Computed values

We ran revTPSS on rocksalt YbS (Fm-3m) and found that its compression modulus is 73 GPa. Experimentally, it has a bulk modulus of 72 GPa (powder, high-pressure X-ray diffraction).